C$_{6}$H$_{18}$N$_{2}$O$_{6}$P$_{2}$ [P2$_{1}$/c, No. 14] by r2SCAN+rVV10 -> volume per atom 8 A^3/atom; vs experiment: volume 9.07 Å³/atom (150 K, diffraction)
Ca$_{2}$Pt$_{5}$Be$_{4}$ [Fmmm, No. 69] by r2SCAN meta-GGA -> volume per atom 16 A^3/atom
Cs5OBr2 [C2] by r2SCAN+rVV10 -> volume per atom 53 A^3/atom
Ta$_{5}$W$_{4}$Pt [P4/mmm, No. 123] by r2SCAN meta-GGA -> volume per atom 17 A^3/atom
Ac$_{4}$Cu$_{3}$MnO$_{12}$ [Im$\bar{3}$m, No. 229] by r2SCAN+U -> volume per atom 12 A^3/atom
KCuPuTeS$_{2}$ [P2$_{1}$/m, No. 11] by r2SCAN+rVV10 -> volume per atom 26 A^3/atom
Ta$_{3}$Nb$_{2}$Fe$_{2}$ [I4/mmm, No. 139] by r2SCAN meta-GGA -> volume per atom 16 A^3/atom
Na2SrGeS4 [R3c] by r2SCAN meta-GGA -> volume per atom 23 A^3/atom; vs experiment: volume 23.15 Å³/atom (296 K, diffraction)
LuSCl [Pmmn, No. 59] by r2SCAN+rVV10 -> volume per atom 25 A^3/atom
NbCu$_{3}$ [Pmmn, No. 59] by r2SCAN meta-GGA -> volume per atom 13 A^3/atom
YSc2InO [P4/mmm] by r2SCAN meta-GGA -> volume per atom 19 A^3/atom
HfTa$_{4}$W [C2/m, No. 12] by r2SCAN meta-GGA -> volume per atom 18 A^3/atom
Hf$_{2}$TaRh$_{5}$ [Pbam, No. 55] by r2SCAN meta-GGA -> volume per atom 16 A^3/atom
ZrV$_{3}$S$_{6}$ [P6$_{3}$22, No. 182] by r2SCAN meta-GGA -> volume per atom 18 A^3/atom
Y$_{5}$In [P4/mmm, No. 123] by r2SCAN meta-GGA -> volume per atom 31 A^3/atom
TaZn$_{8}$ [I4/mmm, No. 139] by r2SCAN meta-GGA -> volume per atom 14 A^3/atom
Cs2RbAlAs2 [Ibam] by r2SCAN+rVV10 -> volume per atom 35 A^3/atom
Sc3US6 [No. 11] by r2SCAN meta-GGA -> volume per atom 21 A^3/atom
Y$_{3}$RhIr$_{2}$InSn$_{2}$ [Amm2, No. 38] by r2SCAN meta-GGA -> volume per atom 21 A^3/atom
Pd$_{2}$NiAl [Fm$\bar{3}$m, No. 225] by r2SCAN meta-GGA -> volume per atom 13 A^3/atom
Zr$_{2}$CoNi$_{9}$ [P4/mmm, No. 123] by r2SCAN meta-GGA -> volume per atom 12 A^3/atom
V$_{2}$Ni$_{3}$B$_{2}$ [Cmmm, No. 65] by r2SCAN meta-GGA -> volume per atom 10 A^3/atom
Sc$_{11}$Nb$_{3}$O$_{24}$ [P1, No. 1] by r2SCAN meta-GGA -> volume per atom 11 A^3/atom
Na$_{2}$Cd$_{3}$(P$_{2}$O$_{7}$)$_{2}$ [P$\bar{1}$, No. 2] by r2SCAN meta-GGA -> volume per atom 12 A^3/atom; vs experiment: volume 12.42 Å³/atom (diffraction)
K$_{2}$Pt(NO$_{2}$)$_{3}$Cl$_{3}$ [P2$_{1}$/m, No. 11] by r2SCAN meta-GGA -> volume per atom 18 A^3/atom
CuZnRhO$_{4}$ [Imma, No. 74] by r2SCAN meta-GGA -> volume per atom 11 A^3/atom
LiSrIn$_{2}$Br$_{5}$ [Cmc2$_{1}$, No. 36] by r2SCAN+rVV10 -> volume per atom 31 A^3/atom
PrMgPt [P-62m] by r2SCAN meta-GGA -> volume per atom 23 A^3/atom; vs experiment: volume 22.48 Å³/atom (diffraction)
Sc$_{4}$RuSb [P2$_{1}$/m, No. 11] by r2SCAN meta-GGA -> volume per atom 21 A^3/atom
RbNaFe$_{2}$I$_{8}$ [P$\bar{3}$, No. 147] by r2SCAN+U+rVV10 -> volume per atom 40 A^3/atom
C$_{9}$H$_{14}$Br$_{2}$N$_{4}$ [P2$_{1}$/m, No. 11] by r2SCAN+rVV10 -> volume per atom 10 A^3/atom
ZnCr$_{2}$O(PO$_{4}$)$_{2}$ [Pnma, No. 62] by r2SCAN+U -> volume per atom 11 A^3/atom